First-principles data

At the r2SCAN level, YMg₇ (Fm3̄m) shows an ωp of 5.52 eV, a Fermi-surface rms average of vF of 7.39 ×10⁵ m/s, a ρλ of 13.1 ×10⁻¹⁶ Ω m² and a current spin polarization of -36 %.

According to r2SCAN, Y₅AsS₄ (Immm) has an arsenic electric field gradient (Vzz) of 0.94 ×10²¹ V/m², a quadrupole asymmetry parameter for arsenic of 0.11, a magnitude of CQ(As) of 7.10 MHz and a highest NQR transition frequency for As of 3.56 MHz.

According to r2SCAN, MgZrPd₂Zn₂ (P3̄m1) has a shortest Pd–Zn distance of 2.53 Å, a shortest Mg–Pd distance of 2.90 Å and a shortest Zr–Zn distance of 2.97 Å.

According to r2SCAN, ZrCuSiAs (P4/nmm) has a reflectance at a wavelength of 450 nm of 44 %, a reflectance at a wavelength of 550 nm of 49 %, a reflectance at a wavelength of 633 nm of 48 % and a reflectance at a wavelength of 650 nm of 48 %.

At the r2SCAN level, Cr2N (Pbcn) shows a normalized volume derivative of the magnetic moment, (V/M)(dM/dV) of 1.67 and a bulk modulus of 158 GPa. When Cr2N (P-31m) is measured, the bulk modulus is 275 GPa (powder, synchrotron X-ray diffraction in a diamond anvil cell).

At the r2SCAN level, CsReF₆ (R3̄) shows a mean Bader charge on cesium atoms of 0.96 e, a mean Bader charge on rhenium atoms of 2.93 e and a mean Bader charge on fluorine atoms of -0.65 e.

According to r2SCAN, Ti₂PdCuGa₂ (P6̄m2) has an interband imaginary permittivity ε″ at 0.5 eV of 33, an interband imaginary permittivity ε″ at 0.75 eV of 28, an interband imaginary permittivity ε″ at 1 eV of 27, an interband imaginary permittivity ε″ at 1.25 eV of 25, an interband imaginary permittivity ε″ at 1.5 eV of 25 and an interband imaginary permittivity ε″ at 2 eV of 20.

According to r2SCAN, AgCrTiS₄ (P2/m) has an n-type DOS effective mass of 1.8 m₀, an effective DOS Nc (T = 300 K) of 6.2e+19 cm⁻³, an energy offset of the next same-spin conduction band of 0.00 eV, an effective hole mass of 0.66 m₀, a mdh* of 1.2 m₀ and an effective valence band density of states (300 K) of 3.1e+19 cm⁻³.